First-principles data

LiNbO3-type MgTiO₃ in R3c by r2SCAN+rVV10 -> volume 10 Å³/atom; vs lab value: MgTiO3 (R-3): volume = 10.25 Å³/atom (diffraction)
Ti₄AgC₂I in P-6m2 by r2SCAN+rVV10 -> volume 15 Å³/atom
KSnBiAs₂ in R3m by r2SCAN+rVV10 -> volume 30 Å³/atom
LaWN₃ in R3m by r2SCAN meta-GGA -> volume 13 Å³/atom
layered LiFeO₂ in R-3m by r2SCAN meta-GGA -> volume 9 Å³/atom
Sr2BiSbO6 in R-3 by HSE06 hybrid DFT -> volume 15 Å³/atom
RhBe₂ in Fd-3m by r2SCAN meta-GGA -> volume 10 Å³/atom
RbSn₃SbTe₅ in Cm by r2SCAN meta-GGA -> volume 36 Å³/atom
LaInSiS4 in P21 by r2SCAN meta-GGA -> volume 27 Å³/atom
InSbSe in P3m1 by r2SCAN+rVV10 -> volume 31 Å³/atom
MnSbSe₂Cl in C2/m by r2SCAN+rVV10 -> volume 25 Å³/atom
BeAsP in P2₁ by HSE06 hybrid DFT -> volume 19 Å³/atom
Hf₂Sb₃Te in Cm by r2SCAN+rVV10 -> volume 25 Å³/atom
TaH₂ in P6₃mc by DFT (PBEsol) -> volume 8 Å³/atom
NaLiTa2O4 in R3m by r2SCAN meta-GGA -> volume 10 Å³/atom
Nb₂O₅ in Cm by DFT (PBEsol) -> volume 15 Å³/atom; vs lab value: Nb2O5 (C2/c): volume = 11.91 Å³/atom (diffraction)